formula, space group, system, expt., theory, cell volume per atom [Å³/atom]
HfSc2SrO6, Imm2, +1.5% equibiaxial strain in (001), -, MACE-MPA-0+D3(BJ) (machine-learned potential), 13.0
δ-TiN, -, -, volume 9.49 Å³/atom (diffraction), DFT (PBEsol), 9.4